Simulation summary

r2SCAN+rVV10 gives NaSnN (P63mc) a ρ of 5.01 g/cc, a formation energy ΔE_cp relative to the most competing phases of -24 meV per atom and a cohesive energy of the solid of 3.36 eV atom⁻¹.
r2SCAN meta-GGA predicts that RbXeF3 (P63/mmc) has an atomic volume of 25.9 Å^3/atom.
HSE06 hybrid DFT predicts that La2CrO6 (I-42m) has a calculated VBM–CBM gap of 3.69 eV. When La2CrO6 (C2/c) is measured, the band gap is 2.39 eV (powder, diffuse reflectance absorption edge).
r2SCAN meta-GGA predicts that TlZn2GaTe4 (Ama2) has a net magnetic moment μ of 0.00 μ_B/atom.
r2SCAN meta-GGA gives Rb2CaTiF6 (Fm-3m) an atomic volume of 16.4 Å^3/atom.
r2SCAN meta-GGA predicts that Li2S (P4/nmm) has an atomic volume of 14.7 Å^3/atom. When Li2S (Fm-3m) is measured, the volume is 15.62 Å³/atom (diffraction).
r2SCAN meta-GGA predicts that LiVMoO4 (Imma) has a calculated VBM–CBM gap of 0.41 eV.
r2SCAN meta-GGA predicts that Ti2BeP (Pmn21) has a net magnetic moment μ of 0.00 μ_B/atom.
DFT (PBE) predicts that Na9(N3)I8 (P-31m) has an atomic volume of 31.2 Å^3/atom.
DD-r2SCANH with spin-orbit coupling predicts that TlInSe2 (thallium indium diselenide) (I4/mcm) has a calculated VBM–CBM gap of 1.03 eV. As measured, it has a band gap of 1.18 eV (300 K, optical absorption edge).
DFT (PBE) gives Sc2Zr3Si3 (P63/mcm) an enthalpy of formation of -0.80 eV atom⁻¹.
HSE06 hybrid DFT gives Na2CuBe3As3 (Imm2) a calculated VBM–CBM gap of 1.08 eV.